| Formula | Symmetry | Case | Method | Remark | Highest optical phonon frequency at Γ [1/cm] | experiment |
|---|---|---|---|---|---|---|
| MgCd3SSe3 | R3m | -1% biaxial strain in the (0001) plane | HSE06 | without LO-TO splitting | 311 | - |
| orthorhombic NiYB₂ | No. 38 | +2.25% axial strain in the [100] direction | HSE06 | without LO-TO splitting | 1030 | - |
| BaMoO4 | Cmcm | - | PBEsol | without LO-TO splitting | 903 | BaMoO4 (I41/a): highest zone-centre phonon = 892 cm⁻¹ (spontaneous Raman) |
| cubic Li₃N | No. 221 | - | PBEsol | without LO-TO splitting | 685 | - |
| rhombohedral GaN | No. 160 | at 7.5 GPa | r2SCAN | without LO-TO splitting | 754 | GaN (F-43m) at ambient pressure: highest zone-centre phonon = 552 cm⁻¹ |
| InGaS2 | R3m | on the lattice of InGaSe2 | rVV10 | without LO-TO splitting | 282 | - |
| TaRh2Al3 | P4mm | - | MACE-MPA-0 (machine-learned potential) | without LO-TO splitting | 359 | - |
| monoclinic LaIn₂BiTe₆ | No. 8 | - | r2SCAN+D3(BJ) | without LO-TO splitting | 166 | - |